compound; symmetry; case; theory; volume [Å^3/atom]; expt.
ScAlO3; R3c, no. 161; -; PET-MAD-S 1.6 (machine-learned potential); 10; ScAlO3 (Pnma): volume = 9.30 Å³/atom (293 K, diffraction)
ordered In0.5Al0.5P0.5As0.5; R3m, no. 160; -; PET-MAD-S 1.6 (machine-learned potential); 24; -
TiNiSi4; Amm2, no. 38; under 4 GPa pressure; PET-MAD-S 1.6 (machine-learned potential); 13; -
MoSiC2; R3m; -; PET-OMAD-S (machine-learned potential); 11; -
CdSnS2; P4mm, no. 99; -; rev-vdW-DF2; 24; -
LaPbAlHfO6; F-43m, no. 216; -; MACE-MPA-0 (machine-learned potential); 13; -
ordered KI0.75Cl0.25; Pm-3m, no. 221; -; PBE; 43; -
Fe3PtNi4; R-3m; +0.75% biaxial strain in the (0001) plane; EAM (force field); 11; -